We ran PBEsol+D3(BJ) on wurtzite CdSe [P63mc] (+1% uniaxial strain along [0001], other dimensions held) and found that its minimum optical phonon frequency ω_min at the Γ point (imaginary modes negative) is 21.31 cm⁻¹. When AgFeO2 [Cmcm] (+3% uniaxial strain along [100]) is calculated with vdW-DF-C09, the net magnetic moment μ is 0.00 μB/atom. When monoclinic Ta2AlLaO8 [C2] ((100) biaxial strain, ε = -1%) is calculated with GGA-PBE, the longest Ta bond length in the first coordination shell is 2.069 Å and the relative change in the (100) interplanar spacing is 0.419 %. We ran optB88-vdW on alpha-tantalum ((110) biaxial strain, ε = +3%) (remark: doubtful) and found that its strain-induced change in total energy is 24.44 meV per atom. When RuCo2PtAl4 [Cmmm] is calculated with LDA (remark: without LO-TO splitting), the highest-frequency Γ mode without LO–TO splitting is 447 cm⁻¹. When orthorhombic Cd4PbSe5 [Imm2] is calculated with PBE+D3(BJ), the calculated electronic band gap is 1.34 eV. We ran GGA-PBEsol on trigonal AlGaScN3 [P3m1] and found that its elastic-constant Debye temperature TD is 807.2 K. When rhombohedral Hg6ZnMgSeSTe6 [R3m] ((0001) biaxial strain, ε = +1.5%) is calculated with PET-OMat-S+D3(BJ) (machine-learned potential), the average volume per atom is 32.4 Å3/atom. We ran RPBE on δ-hafnium nitride (-1% uniaxial strain parallel to [001]) and found that its density of electronic states g(E) within roughly 0.2 eV on either side of the Fermi level is 0.312 states/eV per atom, its ⟨vF⟩ is 10.68 10⁵ m/s, its strain-induced change in total energy is 1.734 meV per atom and its uniaxial stress σ (positive in tension) is -4.788 GPa. When trigonal AlGaAsSb [P3m1] ((0001) biaxial strain, ε = -1%) is calculated with MACE-MPA-0+D3(BJ) (machine-learned potential), the strain-induced change in total energy is 2.146 meV per atom and the average in-plane normal stress (+ tensile, − compressive) is -1.365 GPa. When tetragonal indium monoselenide [I4/mcm] is calculated with GGA-PBE, the average volume per atom is 29.0 Å3/atom. When rhombohedral CdGeSTe [R3m] is calculated with r²SCAN, the electron effective mass is 0.23 m₀. When orthorhombic chromium tantalate [Pmn2_1] (ferromagnetic (001) planes stacked antiferromagnetically) is calculated with GGA-PBEsol, the average volume per atom is 11.6 Å3/atom. We ran GGA-PBE on aluminum nitride and found that its average volume per atom is 10.7 Å3/atom. Experiment gives it a volume of 10.43 Å³/atom (diffraction). We ran rev-vdW-DF2 on trigonal MoW3Se5Te3 [P3m1] and found that its calculated electronic band gap is 0.60 eV. When rhombohedral CrAuO2 [R-3m] (in the unit cell of AgCrO2) is calculated with GGA-PBE, the mean NN distance is 2.036 Å and the average of the 2 shortest interatomic distances from the Au site is 2.130 Å. We ran LDA on tetragonal NiCo2Cu [P4/mmm] and found that its net magnetic moment μ is 0.94 μB/atom. We ran HSE06 on Nb2TiVS8 [Cm] (+3% biaxial strain in the (001) plane, other dimensions held) and found that its net magnetic moment μ is 0.18 μB/atom. When β-tin nitride is calculated with PBE0@PBE, the calculated electronic band gap is 1.97 eV. In experiments on Sn3N4 (Fd-3m), the band gap is 1.6 eV (powder, soft X-ray absorption and emission spectroscopy). We ran SCAN on NbTi [Pm-3m] and found that its average volume per atom is 17.3 Å3/atom. We ran HSE06 on tetragonal barium oxide [P4/nmm] and found that its calculated minimum vertical band gap is 4.992 eV. Measurements on BaO (NaCl type, Fm-3m) find a smallest direct gap of 3.98 eV (single crystal, 2 K, direct gap at X point). We ran GGA-PBE on SnSi7C8 [P3m1] (-1.5% uniaxial strain along [11-20]) and found that its a is 3.153 Å, its unit cell dimension c is 20.76 Å, its calculated density is 3.858 g cm⁻³, its mean NN distance is 1.902 Å, its shortest Sn–X distance (X in the first shell) is 2.050 Å and its longest Sn bond length in the first coordination shell is 2.211 Å. When tetragonal CoMnCaP2 [I-4m2] is calculated with SevenNet-0 (machine-learned potential), the average volume per atom is 14.5 Å3/atom. We ran PET-OMAD-S (machine-learned potential) on tetragonal Al2Co2Ti [I4mm] (+2% uniaxial strain parallel to [100]) and found that its strain-induced change in total energy is 2.711 meV per atom and its uniaxial stress σ (positive in tension) is 3.308 GPa. We ran PBE+D3(BJ) on trigonal Cd2Zn2Se3Te [P3m1] and found that its electron effective mass is 0.08 m₀. When orthorhombic Ru2SrBaO6 [Amm2] (+3% uniaxial strain parallel to [100]) is calculated with GGA-PBE, the density of electronic states g(E) within roughly 0.2 eV on either side of the Fermi level is 0.675 states/eV per atom, the maximum site-projected spin moment is 0.000 μ_B, the strain-induced change in total energy is 7.741 meV per atom and the uniaxial stress σ (positive in tension) is 6.775 GPa. When zinc-blende SiGe (under +2.25% shear between [110] and [001]) is calculated with AM05, the minimum optical phonon frequency ω_min at the Γ point (imaginary modes negative) is 408.0 cm⁻¹. We ran LDA on MgPb3O4 [I4mm] (+0.75% biaxial strain in the (001) plane) and found that its average volume per atom is 18.0 Å3/atom. We ran r²SCAN on cubic Ga4Mn [Im-3m] and found that its maximum site-projected spin moment is 1.906 μ_B. Experimentally, it has an ordered moment of 0.8 μB (cubic PtHg4 type, for Mn, 1.5 K, neutron powder diffraction). We ran LDA on hexagonal silicon carbide [P-6m2] (remark: without LO-TO splitting) and found that its highest-frequency Γ mode without LO–TO splitting is 1025 cm⁻¹. Experimentally, SiC (3C (zinc blende), F-43m) has a highest zone-centre phonon of 797.5 cm⁻¹ (292 K, FTIR reflectance). When NiAs-type PtSb [P63/mmc] (started as P63/mmc) is calculated with LDA, the density of electronic states g(E) within roughly 0.2 eV on either side of the Fermi level is 0.465 states/eV per atom and the ⟨vF⟩ is 7.914 10⁵ m/s. We ran GGA-PBEsol on rhombohedral AuAsSSe [R3m] (at p = 3 GPa) and found that its electron effective mass is 0.21 m₀.